Simulation summary

Within Boltzmann equation in r²SCAN, hexagonal Sc2InO (space group P63/mmc) (temperature: 300) (remark: without scattering by electrons; metallic, and in good metals electrons carry most of the heat; the lattice part leaves out scattering by electrons, so may be too high) is found to have a r²SCAN-calculated mean κph at 300 K of 10.0 W/m·K, a lattice thermal conductivity along the least conductive direction at 300 K (BTE, r2SCAN) of 7.35 W/m·K and a κL,max/κL,min at 300 K (r2SCAN, BTE) of 1.53. CaNdMgTaO6 (space group Pc) (temperature: 300) was studied in Boltzmann equation in r²SCAN, where its r²SCAN-calculated mean κph at 300 K equals 3.73 W/m·K, its lattice thermal conductivity along the least conductive direction at 300 K (BTE, r2SCAN) equals 3.27 W/m·K, its κL,max/κL,min at 300 K (r2SCAN, BTE) equals 1.26, its mean relative spectral width of the phonon modes at 300 K from Boltzmann transport theory at the r²SCAN level equals 2.37 % and its coherence fraction κC/(κP + κC) at 300 K from r2SCAN BTE calculations equals 11.75 %. Zn3SeS2 (space group Imm2) (temperature: 300) was studied in Boltzmann equation in r²SCAN, where its r²SCAN-calculated mean κph at 300 K equals 20.48 W/m·K, its lattice thermal conductivity along the least conductive direction at 300 K (BTE, r2SCAN) equals 19.31 W/m·K, its κL,max/κL,min at 300 K (r2SCAN, BTE) equals 1.12, its mean relative spectral width of the phonon modes at 300 K from Boltzmann transport theory at the r²SCAN level equals 1.45 % and its coherence fraction κC/(κP + κC) at 300 K from r2SCAN BTE calculations equals 0.75 %. orthorhombic CdPt3O6 (space group Cmmm) (temperature: 300) was studied in Boltzmann equation in r²SCAN, where its r²SCAN-calculated mean κph at 300 K equals 41.61 W/m·K, its lattice thermal conductivity along the least conductive direction at 300 K (BTE, r2SCAN) equals 33.18 W/m·K, its κL,max/κL,min at 300 K (r2SCAN, BTE) equals 1.56, its mean relative spectral width of the phonon modes at 300 K from Boltzmann transport theory at the r²SCAN level equals 0.47 % and its coherence fraction κC/(κP + κC) at 300 K from r2SCAN BTE calculations equals 0.44 %. Within Boltzmann equation in r²SCAN, monoclinic CaGd2Te4 (space group C2/m) (temperature: 300) (remark: without scattering by spins) is found to have a r²SCAN-calculated mean κph at 300 K of 2.5 W/m·K, a lattice thermal conductivity along the least conductive direction at 300 K (BTE, r2SCAN) of 1.60 W/m·K and a κL,max/κL,min at 300 K (r2SCAN, BTE) of 2.25. monoclinic Hg2BeTe3 (space group Cc) (temperature: 300) was studied in Boltzmann equation in r²SCAN, where its r²SCAN-calculated mean κph at 300 K equals 0.753 W/m·K, its lattice thermal conductivity along the least conductive direction at 300 K (BTE, r2SCAN) equals 0.71 W/m·K, its κL,max/κL,min at 300 K (r2SCAN, BTE) equals 1.20, its mean relative spectral width of the phonon modes at 300 K from Boltzmann transport theory at the r²SCAN level equals 4.78 % and its coherence fraction κC/(κP + κC) at 300 K from r2SCAN BTE calculations equals 12.32 %. orthorhombic LaScS3 (space group Pnma) (temperature: 300) was studied in Boltzmann equation in r²SCAN, where its r²SCAN-calculated mean κph at 300 K equals 2.42 W/m·K, its lattice thermal conductivity along the least conductive direction at 300 K (BTE, r2SCAN) equals 2.08 W/m·K, its κL,max/κL,min at 300 K (r2SCAN, BTE) equals 1.29, its mean relative spectral width of the phonon modes at 300 K from Boltzmann transport theory at the r²SCAN level equals 2.12 % and its coherence fraction κC/(κP + κC) at 300 K from r2SCAN BTE calculations equals 11.71 %. Within Boltzmann equation in r²SCAN, ZnBeO2 (space group Pna21) (temperature: 300) is found to have a r²SCAN-calculated mean κph at 300 K of 22.98 W/m·K, a lattice thermal conductivity along the least conductive direction at 300 K (BTE, r2SCAN) of 20.71 W/m·K, a κL,max/κL,min at 300 K (r2SCAN, BTE) of 1.17, a mean relative spectral width of the phonon modes at 300 K from Boltzmann transport theory at the r²SCAN level of 0.91 % and a coherence fraction κC/(κP + κC) at 300 K from r2SCAN BTE calculations of 1.62 %. monoclinic Ho2C2Te (space group C2/m) (temperature: 300) was studied in Boltzmann equation in r²SCAN (remark: without scattering by electrons; metallic, and in good metals electrons carry most of the heat; the lattice part leaves out scattering by electrons, so may be too high), where its r²SCAN-calculated mean κph at 300 K equals 6.71 W/m·K, its lattice thermal conductivity along the least conductive direction at 300 K (BTE, r2SCAN) equals 5.99 W/m·K and its κL,max/κL,min at 300 K (r2SCAN, BTE) equals 1.26. cubic Sc3AsTe3 (space group I4132) (temperature: 300) was studied in Boltzmann equation in r²SCAN (remark: without scattering by electrons), where its r²SCAN-calculated mean κph at 300 K equals 3.74 W/m·K, its lattice thermal conductivity along the least conductive direction at 300 K (BTE, r2SCAN) equals 3.74 W/m·K and its κL,max/κL,min at 300 K (r2SCAN, BTE) equals 1.00. monoclinic GeSi2O6 (space group C2) (temperature: 300) was studied in Boltzmann equation in r²SCAN, where its r²SCAN-calculated mean κph at 300 K equals 6.64 W/m·K, its lattice thermal conductivity along the least conductive direction at 300 K (BTE, r2SCAN) equals 4.77 W/m·K, its κL,max/κL,min at 300 K (r2SCAN, BTE) equals 2.04, its mean relative spectral width of the phonon modes at 300 K from Boltzmann transport theory at the r²SCAN level equals 1.70 % and its coherence fraction κC/(κP + κC) at 300 K from r2SCAN BTE calculations equals 3.71 %. Within Boltzmann equation in r²SCAN, tetragonal MgMnTe2 (space group I-42d) (temperature: 300) (remark: without scattering by spins) is found to have a r²SCAN-calculated mean κph at 300 K of 12.0 W/m·K, a lattice thermal conductivity along the least conductive direction at 300 K (BTE, r2SCAN) of 11.78 W/m·K and a κL,max/κL,min at 300 K (r2SCAN, BTE) of 1.03. Within Boltzmann equation in r²SCAN, monoclinic Ge5Te6 (space group C2/c) (temperature: 300) is found to have a r²SCAN-calculated mean κph at 300 K of 0.377 W/m·K, a lattice thermal conductivity along the least conductive direction at 300 K (BTE, r2SCAN) of 0.31 W/m·K, a κL,max/κL,min at 300 K (r2SCAN, BTE) of 1.68, a mean relative spectral width of the phonon modes at 300 K from Boltzmann transport theory at the r²SCAN level of 6.11 % and a coherence fraction κC/(κP + κC) at 300 K from r2SCAN BTE calculations of 41.37 %. In experiments on B2O3 (amorphous), the thermal conductivity is 0.58 W/(m K) (300 K). Within Boltzmann equation in r²SCAN, beta-diboron trioxide (temperature: 300) is found to have a r²SCAN-calculated mean κph at 300 K of 109.7 W/m·K, a lattice thermal conductivity along the least conductive direction at 300 K (BTE, r2SCAN) of 98.41 W/m·K, a κL,max/κL,min at 300 K (r2SCAN, BTE) of 1.19, a mean relative spectral width of the phonon modes at 300 K from Boltzmann transport theory at the r²SCAN level of 0.35 % and a coherence fraction κC/(κP + κC) at 300 K from r2SCAN BTE calculations of 0.27 %. rhombohedral Ga6As (space group R-3m) (temperature: 300) was studied in Boltzmann equation in r²SCAN (remark: without scattering by electrons; metallic, and in good metals electrons carry most of the heat; the lattice part leaves out scattering by electrons, so may be too high), where its r²SCAN-calculated mean κph at 300 K equals 2.79 W/m·K, its lattice thermal conductivity along the least conductive direction at 300 K (BTE, r2SCAN) equals 2.11 W/m·K and its κL,max/κL,min at 300 K (r2SCAN, BTE) equals 1.49. Within Boltzmann equation in r²SCAN, CuCdGaS3 (space group C2221) (temperature: 300) is found to have a r²SCAN-calculated mean κph at 300 K of 5.4 W/m·K, a lattice thermal conductivity along the least conductive direction at 300 K (BTE, r2SCAN) of 4.13 W/m·K, a κL,max/κL,min at 300 K (r2SCAN, BTE) of 1.49, a mean relative spectral width of the phonon modes at 300 K from Boltzmann transport theory at the r²SCAN level of 2.43 % and a coherence fraction κC/(κP + κC) at 300 K from r2SCAN BTE calculations of 2.55 %. trigonal CaMg2F6 (space group P-31m) (temperature: 300) was studied in Boltzmann equation in r²SCAN, where its r²SCAN-calculated mean κph at 300 K equals 8.49 W/m·K, its lattice thermal conductivity along the least conductive direction at 300 K (BTE, r2SCAN) equals 6.34 W/m·K, its κL,max/κL,min at 300 K (r2SCAN, BTE) equals 1.51, its mean relative spectral width of the phonon modes at 300 K from Boltzmann transport theory at the r²SCAN level equals 1.58 % and its coherence fraction κC/(κP + κC) at 300 K from r2SCAN BTE calculations equals 4.94 %. Within Boltzmann equation in r²SCAN, AgCuAl2Se4 (space group I-4) (temperature: 300) is found to have a r²SCAN-calculated mean κph at 300 K of 1.7 W/m·K, a lattice thermal conductivity along the least conductive direction at 300 K (BTE, r2SCAN) of 1.59 W/m·K, a κL,max/κL,min at 300 K (r2SCAN, BTE) of 1.13, a mean relative spectral width of the phonon modes at 300 K from Boltzmann transport theory at the r²SCAN level of 2.90 % and a coherence fraction κC/(κP + κC) at 300 K from r2SCAN BTE calculations of 6.41 %. trigonal Ba4Ta2O9 (space group P321) (temperature: 300) was studied in Boltzmann equation in r²SCAN, where its r²SCAN-calculated mean κph at 300 K equals 1.4 W/m·K, its lattice thermal conductivity along the least conductive direction at 300 K (BTE, r2SCAN) equals 1.36 W/m·K, its κL,max/κL,min at 300 K (r2SCAN, BTE) equals 1.10, its mean relative spectral width of the phonon modes at 300 K from Boltzmann transport theory at the r²SCAN level equals 3.96 % and its coherence fraction κC/(κP + κC) at 300 K from r2SCAN BTE calculations equals 30.27 %. La2GaN3 (space group C2/c) (temperature: 300) was studied in Boltzmann equation in r²SCAN, where its r²SCAN-calculated mean κph at 300 K equals 2.71 W/m·K, its lattice thermal conductivity along the least conductive direction at 300 K (BTE, r2SCAN) equals 2.60 W/m·K, its κL,max/κL,min at 300 K (r2SCAN, BTE) equals 1.10, its mean relative spectral width of the phonon modes at 300 K from Boltzmann transport theory at the r²SCAN level equals 2.85 % and its coherence fraction κC/(κP + κC) at 300 K from r2SCAN BTE calculations equals 16.17 %. Within Boltzmann equation in r²SCAN, Cu2InBS4 (space group I-42m) (temperature: 300) is found to have a r²SCAN-calculated mean κph at 300 K of 6.16 W/m·K, a lattice thermal conductivity along the least conductive direction at 300 K (BTE, r2SCAN) of 4.86 W/m·K, a κL,max/κL,min at 300 K (r2SCAN, BTE) of 1.40, a mean relative spectral width of the phonon modes at 300 K from Boltzmann transport theory at the r²SCAN level of 2.17 % and a coherence fraction κC/(κP + κC) at 300 K from r2SCAN BTE calculations of 2.25 %. chalcopyrite zinc silicon diphosphide (temperature: 300) was studied in Boltzmann equation in r²SCAN, where its r²SCAN-calculated mean κph at 300 K equals 27.73 W/m·K, its lattice thermal conductivity along the least conductive direction at 300 K (BTE, r2SCAN) equals 27.64 W/m·K, its κL,max/κL,min at 300 K (r2SCAN, BTE) equals 1.01, its mode-averaged phonon linewidth normalized by frequency at 300 K with the r2SCAN meta-GGA equals 0.6 % and its coherence fraction κC/(κP + κC) at 300 K from r2SCAN BTE calculations equals 0.58 %. hexagonal TiMoN2 (space group P63/mmc) (temperature: 300) was studied in Boltzmann equation in r²SCAN (remark: without scattering by electrons; metallic, and in good metals electrons carry most of the heat; the lattice part leaves out scattering by electrons, so may be too high), where its r²SCAN-calculated mean κph at 300 K equals 6.98 W/m·K, its lattice thermal conductivity along the least conductive direction at 300 K (BTE, r2SCAN) equals 5.56 W/m·K and its κL,max/κL,min at 300 K (r2SCAN, BTE) equals 1.38. Within Boltzmann equation in r²SCAN+rVV10, trigonal MnPt2Se6 (space group P-31m) (temperature: 300) (remark: without scattering by electrons or spins) is found to have a r²SCAN-calculated mean κph at 300 K of 13.83 W/m·K, a lattice thermal conductivity along the least conductive direction at 300 K (BTE, r2SCAN) of 2.17 W/m·K and a κL,max/κL,min at 300 K (r2SCAN, BTE) of 9.04. tetragonal CuBeGaSe3 (space group I-42d) (temperature: 300) was studied in Boltzmann equation in r²SCAN, where its r²SCAN-calculated mean κph at 300 K equals 8.9 W/m·K, its lattice thermal conductivity along the least conductive direction at 300 K (BTE, r2SCAN) equals 7.31 W/m·K, its κL,max/κL,min at 300 K (r2SCAN, BTE) equals 1.33, its mean relative spectral width of the phonon modes at 300 K from Boltzmann transport theory at the r²SCAN level equals 1.16 % and its coherence fraction κC/(κP + κC) at 300 K from r2SCAN BTE calculations equals 2.48 %. Within Boltzmann equation in r²SCAN, Cu2CdSnSeS3 (space group Cm) (temperature: 300) is found to have a r²SCAN-calculated mean κph at 300 K of 5.43 W/m·K, a lattice thermal conductivity along the least conductive direction at 300 K (BTE, r2SCAN) of 4.85 W/m·K, a κL,max/κL,min at 300 K (r2SCAN, BTE) of 1.21, a mean relative spectral width of the phonon modes at 300 K from Boltzmann transport theory at the r²SCAN level of 3.12 % and a coherence fraction κC/(κP + κC) at 300 K from r2SCAN BTE calculations of 1.92 %. trigonal NiAsO3 (space group P-31m) (temperature: 300) was studied in Boltzmann equation in r²SCAN (remark: without scattering by spins), where its r²SCAN-calculated mean κph at 300 K equals 18.59 W/m·K, its lattice thermal conductivity along the least conductive direction at 300 K (BTE, r2SCAN) equals 13.09 W/m·K and its κL,max/κL,min at 300 K (r2SCAN, BTE) equals 1.63. Within Boltzmann equation in r²SCAN, triclinic Ga2AlAsSe3 (space group P1) (temperature: 300) is found to have a r²SCAN-calculated mean κph at 300 K of 9.7 W/m·K, a lattice thermal conductivity along the least conductive direction at 300 K (BTE, r2SCAN) of 9.10 W/m·K, a κL,max/κL,min at 300 K (r2SCAN, BTE) of 1.17, a mean relative spectral width of the phonon modes at 300 K from Boltzmann transport theory at the r²SCAN level of 0.74 % and a coherence fraction κC/(κP + κC) at 300 K from r2SCAN BTE calculations of 0.45 %. Measurements on ZnGa2O4 (Fd-3m) find a thermal conductivity of 22.1 W/(m K) (single crystal, 295 K, laser flash diffusivity). Within Boltzmann equation in r²SCAN, spinel ZnGa2O4 (space group Fd-3m) (temperature: 300) is found to have a r²SCAN-calculated mean κph at 300 K of 23.68 W/m·K, a lattice thermal conductivity along the least conductive direction at 300 K (BTE, r2SCAN) of 23.68 W/m·K, a κL,max/κL,min at 300 K (r2SCAN, BTE) of 1.00, a mean relative spectral width of the phonon modes at 300 K from Boltzmann transport theory at the r²SCAN level of 1.54 % and a coherence fraction κC/(κP + κC) at 300 K from r2SCAN BTE calculations of 3.32 %. tetragonal Sc2SiTe (space group I41/amd) (temperature: 300) was studied in Boltzmann equation in r²SCAN (remark: without scattering by electrons; metallic, and in good metals electrons carry most of the heat; the lattice part leaves out scattering by electrons, so may be too high), where its r²SCAN-calculated mean κph at 300 K equals 10.7 W/m·K, its lattice thermal conductivity along the least conductive direction at 300 K (BTE, r2SCAN) equals 7.29 W/m·K and its κL,max/κL,min at 300 K (r2SCAN, BTE) equals 1.71. Within Boltzmann equation in r²SCAN, tetragonal MgCdSe2 (space group P-4m2) (temperature: 300) is found to have a r²SCAN-calculated mean κph at 300 K of 7.59 W/m·K, a lattice thermal conductivity along the least conductive direction at 300 K (BTE, r2SCAN) of 6.66 W/m·K, a κL,max/κL,min at 300 K (r2SCAN, BTE) of 1.21, a mean relative spectral width of the phonon modes at 300 K from Boltzmann transport theory at the r²SCAN level of 1.11 % and a coherence fraction κC/(κP + κC) at 300 K from r2SCAN BTE calculations of 0.78 %. Within Boltzmann equation in r²SCAN, orthorhombic Cd2ZnS3 (space group Cmc21) (temperature: 300) is found to have a r²SCAN-calculated mean κph at 300 K of 8.8 W/m·K, a lattice thermal conductivity along the least conductive direction at 300 K (BTE, r2SCAN) of 8.17 W/m·K, a κL,max/κL,min at 300 K (r2SCAN, BTE) of 1.14, a mean relative spectral width of the phonon modes at 300 K from Boltzmann transport theory at the r²SCAN level of 0.94 % and a coherence fraction κC/(κP + κC) at 300 K from r2SCAN BTE calculations of 0.96 %.